Simulation summary

compound, symmetry, experiment, functional, result
rhombohedral Mg3InGaO6, "R3m, No. 160", -, r2SCAN meta-GGA, highest phonon frequency 705 cm-1; highest longitudinal phonon frequency at gamma 705 cm-1; mean phonon frequency 381 cm-1; Debye temperature of the mean phonon frequency 732 K; widest phonon gap 0 cm-1; zero point energy 70.9 meV/atom
Sr2Fe3O3Se2, Pbam, -, r2SCAN meta-GGA, highest phonon frequency 577 cm-1; highest longitudinal phonon frequency at gamma 577 cm-1; mean phonon frequency 209 cm-1; Debye temperature of the mean phonon frequency 401 K; widest phonon gap 25 cm-1; zero point energy 38.8 meV/atom
La3Pt3Bi4, I-43d, "Debye temperature 175 K (cubic I-43d, calorimetric, specific heat)", r2SCAN+rVV10, highest phonon frequency 132 cm-1; mean phonon frequency 83 cm-1; Debye temperature of the mean phonon frequency 160 K; widest phonon gap 0 cm-1; zero point energy 15.5 meV/atom; isochoric specific heat at 298 K 0.134 J/(g K)
triclinic CaMnP2O7, "P-1, No. 2", -, r2SCAN+U, highest phonon frequency 1226 cm-1; highest longitudinal phonon frequency at gamma 1226 cm-1; mean phonon frequency 479 cm-1; Debye temperature of the mean phonon frequency 918 K; widest phonon gap 176 cm-1; zero point energy 89.0 meV/atom